Compound & Space group & Functional & Result & expt. \\
\hline
fluorite-type CoSi$_{2}$ & - & revTPSS & longitudinal wave velocity v$_{l}$ 7.62 km/s; shear wave velocity 3.73 km/s; Debye temperature T$_{D}$ 536 K & Debye temperature 520 K (calorimetric, low-temperature specific heat) \\
K3Mo10O30 & C2/m & rVV10 & longitudinal wave velocity v$_{l}$ 4.95 km/s; shear wave velocity 2.93 km/s; Debye temperature T$_{D}$ 369 K & K0.30MoO3 (alloy, C2/m): Debye temperature 320 K (calorimetric, low-temperature specific heat) \\
Ag$_{3}$Ba$_{4}$Ge$_{20}$ & Pm$\bar{3}$n & vdW-DF2 & longitudinal wave velocity v$_{l}$ 3.24 km/s; shear wave velocity 1.54 km/s; Debye temperature T$_{D}$ 170 K & Debye temperature 323 K (type-I clathrate, calorimetric, heat capacity) \\
LuNiSi$_{3}$ & Cmmm & PBE+D3 & longitudinal wave velocity v$_{l}$ 6.10 km/s; shear wave velocity 3.64 km/s; Debye temperature T$_{D}$ 482 K & - \\
zinc-blende GaP & - & DFT-r2SCAN & longitudinal wave velocity v$_{l}$ 6.31 km/s & longitudinal speed of sound 6.32 km/s (298 K) \\
CuFeS$_{2}$ & I$\bar{4}$2d & vdW-DF3-opt2 & longitudinal wave velocity v$_{l}$ 4.95 km/s; shear wave velocity 2.21 km/s; Debye temperature T$_{D}$ 285 K & longitudinal speed of sound 4.72 km/s (tetragonal chalcopyrite, ceramic, 300 K, ultrasonic 5 MHz transducer), transverse speed of sound 2.536 km/s (tetragonal chalcopyrite, ceramic, 300 K, ultrasonic 5 MHz transducer), Debye temperature 319 K (tetragonal chalcopyrite, ceramic, 300 K, from elastic constants, derived from ultrasonic sound velocities) \\
zinc-blende GaSb & F-43m & SCAN & longitudinal wave velocity v$_{l}$ 4.25 km/s; shear wave velocity 2.48 km/s; Debye temperature T$_{D}$ 266 K & longitudinal speed of sound 4.3 km/s, transverse speed of sound 2.52 km/s, Debye temperature 269 K (from the low-temperature elastic constants, on a single crystal) \\
B$_{2}$Co$_{3}$Y & P6/mmm & revPBE+D3 & longitudinal wave velocity v$_{l}$ 7.35 km/s; shear wave velocity 4.29 km/s; Debye temperature T$_{D}$ 645 K & Debye temperature 573 K (calorimetric, specific heat) \\